Computed values

KI (potassium iodide) (space group Fm-3m) / r²SCAN+rVV10 / mean atomic volume 43.0 Å3/atom [expt.: volume = 43.78 Å³/atom (diffraction)]
Bi2 Sr1 Te4 (space group R-3m) / DFT-LDA / calculated direct gap E_g^dir 0.47 eV
Br1 Cl1 H1 Sc1 (space group Cmc21) / HSE06+D3 / net spin moment 0.00 Bohr magnetons per atom
Li2 Pb1 S4 Si1 (space group I-42m) / r²SCAN / mean atomic volume 20.4 Å3/atom
NaTl2VO4 (space group Imm2) / r²SCAN / formation energy per atom -1.86 eV atom⁻¹
As1 Cs1 Sr1 (space group Pnma) / r²SCAN+rVV10 / pressure dependence of the mean index of refraction d⟨n⟩/dP 11.62 10⁻³ per GPa / highest photoelastic stress coefficient 18.08 per TPa / highest AO figure of merit for longitudinal acoustic waves 9.60 10⁻¹⁵ s³/kg / maximum Brillouin figure of merit n⁷p²/(ρv) 165.7 10⁻⁹ m² s/kg
Cl3 Li6 P1 (space group C2/m) / r²SCAN / mean atomic volume 19.2 Å3/atom
Hg1 Rb6 S4 (space group P63mc) / r²SCAN, static, by perturbation theory / static second-harmonic d coefficient for like polarizations in the most favorable direction 2.38 pm/V / static powder SHG coefficient 0.97 pm/V
Cu2 Ga1 I1 Te2 (space group I-4m2) / the Wannier-Mott model (on r²SCAN's masses and permittivity) / exciton Bohr radius (Wannier-Mott model) 68.3 angstrom / Wannier–Mott exciton Rydberg energy Ry* 0.011 eV
Tl2HgBr4 (space group P4/mmm) / r²SCAN+rVV10 (remark: without LO-TO splitting) / top zone-centre optical mode 200 cm-1
CsSnBr3 (space group I4/mcm) / r²SCAN+rVV10 / formation energy per atom -1.35 eV atom⁻¹
In2SiS4 (space group I222) / r²SCAN+rVV10 / formation energy per atom -0.65 eV atom⁻¹